compound, space group, case, theory, remark, result, observed
Ag4CdGe2S7, "Cc, #9", -, r2SCAN+rVV10, -, volume per atom 22.2 Å³ per atom, volume 22.37 Å³/atom (diffraction)
CaPb15Te16, "Im-3m, #229", -, HSEsol, -, D_calc 8.08 g/cm³; E_compound − E_competing phases 5 meV atom⁻¹, -
Ge4Ir3, "C2/m, #12", -, DFT-r2SCAN, -, formation energy per atom -0.29 eV per atom, -
RaSn3O4, P-62c, -, DFT-r2SCAN, -, volume per atom 20.4 Å³ per atom, -
MoTa2Ti, "F-43m, #216", (100) facet, DFT-r2SCAN, -, γ_surf 2.55 J/m^2, -
CoAl6Ge2, P-62m, -, DFT-r2SCAN, -, D_calc 4.29 g/cm³; E_compound − E_competing phases 65 meV atom⁻¹; atomisation energy per atom 3.89 eV per atom; total DOS at the Fermi energy 0.17 per eV per atom, -
Au2BaSb2, "P21/m, #11", -, "r2SCAN, harmonic", -, "lowest zone-center optical phonon frequency from r2SCAN (imaginary modes shown as negative) 32 cm⁻¹; max. phonon frequency at q = 0 (r2SCAN, without NAC) 154 cm⁻¹; lowest r2SCAN phonon frequency at zone-boundary points q = G/2 (negative if imaginary) 22 cm⁻¹; largest imaginary phonon frequency (r2SCAN, given as negative, 0 if none) 0 cm⁻¹; maximum phonon wavenumber at the r2SCAN level 154 cm⁻¹; first moment of the normalized r2SCAN phonon density of states 83 cm⁻¹", -
L12 NdPt3, -, compare: structure, DFT-PBEsol, 4f levels left out, GGA-PBEsol atomic volume 17.70 Å³ per atom; E_f (PBEsol) -0.814 eV per atom, volume 16.72 Å³/atom (diffraction)
B6Ni21Sn2, "Fm-3m, #225", -, DFT-r2SCAN, -, incompressibility 236 GPa, -
CuIn2PSe2, "I-4m2, #119", -, DFT-HSE06, -, computed direct gap Eg^dir 0.81 eV; computed band gap with SOC 0.75 eV; D_calc 5.30 g/cm³; E_compound − E_competing phases 2 meV atom⁻¹, -
GePrZn, "P63/mmc, #194", -, DFT-r2SCAN, -, formation energy per atom -0.80 eV per atom, -
Bi16O40S7Se, "P1, #1", -, DFT-HSE06, -, net magnetization 0.00 μB/atom, -
Cs2NiTaTe4, "C2/c, #15", -, r2SCAN+rVV10, -, formation energy per atom -0.75 eV per atom, -
MgMo2O7 (magnesium dimolybdate), "P21/c, #14", (001) facet, DFT-r2SCAN, -, γ_surf 0.21 J/m^2, -
FeSi-type RuSi, P213, -, r2SCANh, -, computed direct gap Eg^dir 0.83 eV; computed band gap with SOC 0.64 eV; D_calc 8.32 g/cm³; E_compound − E_competing phases -93 meV atom⁻¹, "band gap 0.31 eV (activated resistivity), band gap 0.26 eV (electrical transport), density 8.3 g/cm³ (cubic, T^4)"
AlNOZn, "Pmc21, #26", (010) facet, band alignment in G0W0 (on r2SCAN's bands), -, IP (G0W0) 7.53 eV; G0W0 electron affinity of the most stable surface 3.45 eV, -
Ca2HfO4, "Pbam, #55", -, DFT-HSE06, -, computed direct gap Eg^dir 5.48 eV; computed band gap with SOC 5.47 eV, -
TlBiSe2 (thallium bismuth diselenide), "R-3m, #166", (0001) facet, DFT-r2SCAN, -, γ_surf 0.20 J/m^2, -
Ag2CuO4P, "P1, #1", -, DFT-HSE06, -, computed direct gap Eg^dir 2.22 eV; computed band gap with SOC 1.60 eV, -
Pr7ScNb8O32, C2, -, DFT-HSE06, 4f levels left out, computed bandgap energy 5.17 eV, -
AlCr4S8, F-43m, -, DFT-r2SCAN, -, D_calc 3.39 g/cm³; E_compound − E_competing phases 21 meV atom⁻¹; atomisation energy per atom 4.20 eV per atom; total DOS at the Fermi energy 0.70 per eV per atom, -
Co9Hf2Tb, "R-3m, #166", (01-12) facet, DFT-r2SCAN, -, γ_surf 2.20 J/m^2, -
L-LiO8Ta3, -, -, DFT-HSE06, -, net magnetization 0.00 μB/atom, -
BNbNi, "Cmcm, #63", -, DFT-r2SCAN, -, net magnetization 0.00 μB/atom, -